Computed values

| compound | symmetry | system | theory | remark | mean atomic volume [Å³/atom] | measured |
|---|---|---|---|---|---|---|
| Al2NP | P3m1 | - | DFT-LDA | - | 14.7 | - |
| TiSn₂S₄Se₂ | P3̄m1 | biaxial ε∥ = +1.6%, (0001) plane | PET-MAD-S 1.6+D3(BJ) (machine-learned potential) | - | 23.3 | - |
| ordered Sn₀.₅Ge₀.₅ | P3m1 | -3.6% [0001] uniaxial strain | DFT (PBEsol) | - | 28.0 | - |
| Ba2TiRuO6 | Pmm2 | - | MACE-MPA-0 (machine-learned potential) | - | 13.4 | - |
| SnPtS4 | P3m1 | +1.6% biaxial strain in the (0001) plane | r²SCAN+D3(BJ) | - | 21.4 | - |
| In2BSb3 | I-4m2 | - | PET-OMat-S (machine-learned potential) | - | 29.7 | - |
| ordered Mo₀.₅W₀.₅Co₂ | F4̄3m | - | EAM (force field) | - | 12.9 | - |
| Sb₂S₂Te | I4₁md | - | DFT-LDA | doubtful: it relaxed to a cell whose proportions differ from the given one's by over 8% | 27.7 | - |
| ZrSi₃C₂Ge₂ | P3m1 | at 4 GPa | DFT (PBE) | - | 14.7 | - |
| ordered Ge₀.₄Si₀.₆ | R3m | - | PET-MAD-S 1.6 (machine-learned potential) | - | 21.1 | - |
| Hg₃Bi | Fm3̄m | - | DFT (PBEsol) | - | 25.0 | - |
| TaNbCN | Pmm2 | +2% [010] uniaxial strain | PET-OMat-S (machine-learned potential) | - | 11.5 | - |
| Cu2O | Pn-3m | -1.5% biaxial strain in the (001) plane | DFT (PBEsol) | - | 12.6 | unstrained Cu2O (Pn-3m): volume = 12.96 Å³/atom (diffraction) |
| ordered In₀.₅Al₀.₅Te | R3̄m | -2.4% [112̄0] uniaxial strain | PET-MAD-S 1.6 (machine-learned potential) | - | 28.4 | - |
| zinc-blende Si₀.₅Ge₀.₅ | - | - | DFT (PBEsol) | - | 21.5 | - |
| NbSbBr | P3m1 | biaxial ε∥ = +1%, (0001) plane | PBE+D3(BJ) | - | 23.4 | - |